Simulation summary

formula	symmetry	method	result	experiment
rhombohedral neodymium aluminate	-	revPBE	unit cell dimension a 5.417 Å; cell parameter along the c axis 13.095 Å	a = 5.319, c = 12.91 Å (rhombohedral, hexagonal cell)
rutile GeO2	P42/mnm	LAK	unit cell dimension a 4.439 Å; cell parameter along the c axis 2.892 Å	a = 4.394, c = 2.852 Å (rutile)
Na3AlF6 (sodium aluminum fluoride)	P21/c, monoclinic	DFT-r2SCAN	unit cell dimension a 5.342 Å; b-axis lattice constant 5.575 Å; cell parameter along the c axis 9.336 Å; unit-cell angle β 124.56 deg	a = 5.392, b = 5.601, c = 7.756 Å (monoclinic alpha phase, powder, 5 K, P21/n setting, neutron diffraction, on the paper's own axes)
defect chalcopyrite mercury gallium selenide	I-4, tetragonal	revTPSS	unit cell dimension a 5.802 Å; cell parameter along the c axis 10.834 Å	a = 5.715, c = 10.78 Å (defect chalcopyrite, 298 K)
delta-NaAsSe2	-	PBE0	unit cell dimension a 5.864 Å; b-axis lattice constant 24.800 Å; cell parameter along the c axis 12.090 Å	a = 5.83, b = 24.27, c = 11.82 Å (diffraction, on the paper's own axes)
Sr(NO3)2 (strontium nitrate)	Pa-3, cubic	r2SCANh	unit cell dimension a 7.758 Å	a = 7.83 Å (G2_1 type, cubic)
full-Heusler Ru2MnGe	-	revPBE	unit cell dimension a 6.029 Å	a = 5.985 Å (powder)
Cs2CdGe3Se8	P212121, orthorhombic	HSE06+D3	unit cell dimension a 7.639 Å; b-axis lattice constant 12.283 Å; cell parameter along the c axis 17.646 Å	a = 7.705, b = 12.682, c = 17.821 Å (293 K, diffraction, on the paper's own axes)